Simulation summary

We ran LMBJ on anatase (titanium dioxide) (+1.6% uniaxial strain along [001], other dimensions held) and found that its calculated minimum direct band gap is 3.642 eV. As measured, unstrained TiO2 (anatase, I41/amd) has a smallest direct gap of 3.98 eV (experiment quoted from earlier work).
When Ra2AsI (R-3m) is calculated with DD-r2SCANH, the calculated minimum direct band gap is 2.457 eV.
When BaMg2O3 (No. 71) is calculated with WC, the calculated minimum direct band gap is 3.350 eV.
We ran HSE06 hybrid DFT on SiO2 (Ibam) (-1.2% uniaxial strain along [100]) and found that its calculated minimum direct band gap is 7.840 eV. In experiments on unstrained SiO2 (P42/mnm), the optical gap is 8.75 eV (single crystal, 290 K, optical absorption threshold).
When ScSF (P4/nmm) (on the lattice of YSF) is calculated with HSE06 hybrid DFT, the calculated minimum direct band gap is 1.927 eV.
We ran M06-HF on Li2YInSeS3 (No. 6) and found that its calculated minimum direct band gap is 7.052 eV.
When CaMg2CdO4 (No. 65) (+3% biaxial strain in the (001) plane) is calculated with DD-RSH-CAM, the calculated minimum direct band gap is 5.577 eV.
When Ag2ScInS4 (No. 82) is calculated with mTASK, the calculated minimum direct band gap is 2.875 eV.
We ran r2SCAN meta-GGA on CaPdAs2O6 (No. 146) and found that its calculated minimum direct band gap is 1.328 eV.
We ran DD-r2SCANH on MgGa2GeO6 (No. 146) and found that its calculated minimum direct band gap is 6.501 eV.
We ran MN15 on Na2HgSe2 (No. 139) (-0.8% biaxial strain in the (001) plane) and found that its calculated minimum direct band gap is 3.601 eV.
When BaSr3O4 (No. 65) is calculated with HSE06 hybrid DFT, the calculated minimum direct band gap is 4.184 eV.
We ran GW (G₀W₀@r2SCAN) on Li2CdI4 (C2/m) and found that its calculated minimum direct band gap is 4.128 eV.
We ran HSE06 hybrid DFT on RbRhSe2 (R-3m) and found that its calculated minimum direct band gap is 1.884 eV.
When Y5InN6 (No. 10) is calculated with r2SCAN+D3(BJ), the calculated minimum direct band gap is 1.049 eV.
When In5GaP6 (No. 115) is calculated with B3PW91, the calculated minimum direct band gap is 1.795 eV.